At the PBE+D3(BJ) level, CdGa2Bi2 (space group Cmmm) shows a formation energy from the elements of 0.15 eV atom⁻¹.
According to DFT (PBEsol), Ag₆InAu (space group P4/mmm, no. 123) has a volume per atom of 17.2 Å³/atom.
According to PET-OMat-S (machine-learned potential), LaBiRu₂O₆ (space group P4/mmm, no. 123) has a volume per atom of 12.6 Å³/atom.
According to SevenNet-0 (machine-learned potential), SrHfZn2 (space group P4/mmm) (-2% uniaxial strain along [001]) has a volume per atom of 23.1 Å³/atom.
At the MACE-MPA-0 (machine-learned potential) level, Ta₇WC₆Si₂ (space group Cm, no. 8) (+1.6% uniaxial strain along [001]) shows a volume per atom of 12.7 Å³/atom.
At the DFT (PBE) level, WP (space group I4₁md, no. 109) shows a theoretical E_gap of 0.00 eV. When WP (B31, Pnma) is measured, the band gap is 0 eV (a metal, no gap).
At the RPBE level, Zr₄Co₄Sb₃As (space group P4̄3m, no. 215) shows a reciprocal of the direction-averaged inverse hole effective mass of 1.403 m0, a VRH shear modulus G of 76.35 GPa, a VRH-averaged elastic modulus E of 192.5 GPa, a second-order elastic constant C11 of 258.5 GPa and a second-order elastic constant C12 of 71.95 GPa.
According to DFT (PBE), NiAl (space group R3̄m, no. 166) (started as C2/m) has an electronic density of states near the Fermi level (within about 0.2 eV) of 0.405 states/eV per atom, a ⟨v_F⟩ of 6.245 10⁵ m/s, a VRH shear modulus G of 60.45 GPa, a VRH-averaged elastic modulus E of 158.9 GPa, a second-order elastic constant C11 of 217.2 GPa and a second-order elastic constant C12 of 98.35 GPa. In experiments on NiAl (Pm-3m), the shear modulus is 71.5 GPa (polycrystal, 295 K). In experiments on NiAl (Pm-3m), the Young's modulus is 190 GPa.
According to HSE06@PBE, ZnCdSi2O6 (space group Cm) (+1.5% biaxial strain in the (010) plane) has a theoretical E_gap of 2.87 eV.
According to CHGNet 0.3.0 (machine-learned potential), rhombohedral Bi (space group R3̄m, no. 166) (remark: doubtful: it relaxed to a cell whose proportions differ from the given one's by over 8%) has a volume per atom of 35.3 Å³/atom. In experiments on it, the volume is 35.38 Å³/atom (diffraction).
At the LDA (VWN) level, 2H-WSe₂ shows a theoretical E_gap of 0.82 eV. In experiments on it, the band gap is 1.2 eV (2H, bulk, indirect).
According to PET-OMat-S+D3(BJ) (machine-learned potential), bismuthinite (Bi₂S₃) has a volume per atom of 24.2 Å³/atom. Experimentally, Bi2S3 (Pnma) has a volume of 25.36 Å³/atom (diffraction).
According to DFT (PBE), LiNaClBr (space group R3m, no. 160) has a volume per atom of 22.1 Å³/atom.
At the r2SCAN meta-GGA level, Cd₄Mg₂S₃Se₃ (space group P3m1, no. 156) shows a theoretical E_gap of 1.60 eV.
According to DFT (PBEsol), an isolated sheet of CoSb₂Se₄ has an electronic density of states near the Fermi level (within about 0.2 eV) of 0.435 states/eV per atom, a spin polarisation of the electronic states near the Fermi level of 59.42 % and a maximum spin magnetic moment on a single atom of 0.910 μB.
According to PBE+D3(BJ), ZrTiN₂Br₂ (space group Pmm2, no. 25) (on the lattice of ZrTiN2Cl2) (remark: doubtful) has a direction-averaged optical dielectric constant of 8.209.
At the MEAM (force field) level, wurtzite AlN (space group P63mc) (+1% uniaxial strain along [0001]) (remark: without LO-TO splitting) shows a highest optical phonon frequency at Γ of 800 cm^-1. Measurements on AlN (F-43m) find a highest zone-centre phonon of 646 cm⁻¹ (film, infrared spectroscopic ellipsometry).
According to PBE0, Ga2NbSbO8 (space group Cm) has a theoretical E_gap of 5.12 eV.
At the SevenNet-l3i5+D3(BJ) (machine-learned potential) level, In₃GaSe₄ (space group P3m1, no. 156) (+2% uniaxial strain along [11-20], other dimensions held) shows an E_strain of 2.182 meV per atom and a σ_uniaxial (tensile > 0) of 1.197 GPa.
According to SevenNet-l3i5 (machine-learned potential), InGa5As5Sb (space group P3m1) has a volume per atom of 25.8 Å³/atom.
At the revPBE level, Mg3ZnO4 (space group Pm-3m) shows a theoretical direct gap E_g,dir of 3.524 eV.
According to MACE-MPA-0+D3(BJ) (machine-learned potential), Sr₂HfPbO₆ (space group P4/mmm, no. 123) has a lowest optical phonon frequency at Γ (imaginary shown as negative) of -87.34 cm^-1.
According to PBE+D3(BJ), InS (space group P63/mmc) has a conduction-band effective mass of 0.14 m0. As measured, InS (orthorhombic, Pnnm) has an electron mass of 0.4 m_e.
At the r2SCAN meta-GGA level, VMo₃N₄ (space group P2/m, no. 10) shows an electronic density of states near the Fermi level (within about 0.2 eV) of 0.512 states/eV per atom.